Sr2HfSnO6 in Fm-3m, cubic by SevenNet-0 (machine-learned potential) (remark: without LO-TO splitting) => highest phonon wavenumber at q = 0 (without LO–TO splitting) 791 cm^-1
Ta3VO10 in P4mm, tetragonal by PET-OMat-S (machine-learned potential) (remark: without LO-TO splitting) => highest phonon wavenumber at q = 0 (without LO–TO splitting) 1037 cm^-1
cubic KCdF3 in Pm-3m, at 3 GPa by GLLB-SC (remark: doubtful) => hole effective mass mh* harmonically averaged over directions 0.984 m_0
Cs2AgYCl6 in Fm-3m, cubic, -1% (001) biaxial strain by GGA-PBEsol => strain energy per atom 1.020 meV/atom, avg. in-plane stress (+ = tension) -0.512 GPa
Sr2NdIn in Fm-3m, cubic by GGA-PBE => N(E) within ~0.2 eV of EF 2.348 states/eV per atom, ⟨vF⟩ 1.061 10⁵ m/s, spin polarization near the Fermi level 71.11 %, maximum local spin moment 3.458 μB
Pd2Te2SeS in P3m1, P3m1 order with 38% unlike pairs by DFT-LDA => cell volume per atom 20.1 A^3/atom
Ba2ZrTiO6 in Pmm2, orthorhombic, -1.5% (001) biaxial strain by GGA-PBE => unit-cell parameter a 4.085 Å, b 8.074 Å, unit cell dimension c 4.292 Å, D_calc 5.979 g/cm3, mean nearest-neighbour (NN) spacing 2.141 Å, shortest O nearest-neighbour distance 1.813 Å
Cu3Ni3In2Sb2 in Pmm2 by PET-OMat-S (machine-learned potential) => cell volume per atom 16.6 A^3/atom
L21 LaAg2In by GGA-PBEsol => cell volume per atom 22.4 A^3/atom [experiment: volume = 22.90 Å³/atom (diffraction)]
Mn2SnS4 in Cmmm, orthorhombic, +2.4% biaxial (001) strain at constant perpendicular cell length by WC => maximum local spin moment 4.329 μB
Hf4Zr3N7 in R-3m, rhombohedral, -1% uniaxial deformation along [0001] by GGA-PBEsol => unit-cell parameter a 3.203 Å, unit cell dimension c 54.28 Å, D_calc 11.21 g/cm3, mean nearest-neighbour (NN) spacing 2.240 Å, shortest Hf nearest-neighbour distance 2.220 Å, longest Hf bond length in the first coordination shell 2.257 Å
Mg2CuO3 in Immm, orthorhombic, +1.6% uniaxial deformation along [010] by GGA-PBE => magnetic moment 0.17 μB/atom
Ta3Nb3In2 in Pmm2 by MACE-MPA-0 (machine-learned potential) => cell volume per atom 18.8 A^3/atom
Li2HSeCl in Imma by r²SCAN (remark: doubtful: it includes the strain energy of another functional's geometry) => E_form -1.21 eV atom⁻¹
RuNiSi2 in P4/mmm by r²SCAN => E_form -0.43 eV atom⁻¹
hcp palladium by SevenNet-l3i5 (machine-learned potential) => cell volume per atom 15.5 A^3/atom [experiment: Pd (Fm-3m): volume = 14.71 Å³/atom (diffraction)]
Sn5GeSi10 in P2, monoclinic, +1% (100) biaxial strain by DFT-LDA => cell volume per atom 24.3 A^3/atom
CsCl-type thallium(I) iodide by HSE06@PBE => theoretical smallest direct gap 2.630 eV [experiment: TlI (Cmcm): band gap = 2.8 eV]
CdScInO4 in R3m, rhombohedral, +1.5% uniaxial deformation along [0001] by GGA-PBE => unit-cell parameter a 3.475 Å, unit cell dimension c 28.62 Å, D_calc 5.596 g/cm3, mean nearest-neighbour (NN) spacing 2.141 Å, shortest Cd nearest-neighbour distance 2.212 Å, longest Cd bond length in the first coordination shell 2.212 Å
Ag5NBr2 in R-3m, rhombohedral by GGA-PBE => N(E) within ~0.2 eV of EF 0.222 states/eV per atom
tetragonal WSi2 in I4/mmm, -1.6% biaxial strain in the (001) plane by GGA-PBE => theoretical VBM–CBM gap 0.00 eV [experiment: WSi2 (hexagonal, P6222): band gap = 0.4 eV (film, resistivity vs temperature)]
HfZrO4 (HZO) in C2/m, monoclinic by GGA-PBE => cell volume per atom 11.0 A^3/atom
PbCdSSe in R3m, +2% uniaxial strain along [0001], other dimensions held by GGA-PBEsol => theoretical smallest direct gap 0.884 eV
rock-salt rubidium hydride in Fm-3m, cubic by GGA-PBEsol => CBM effective mass 0.46 m_0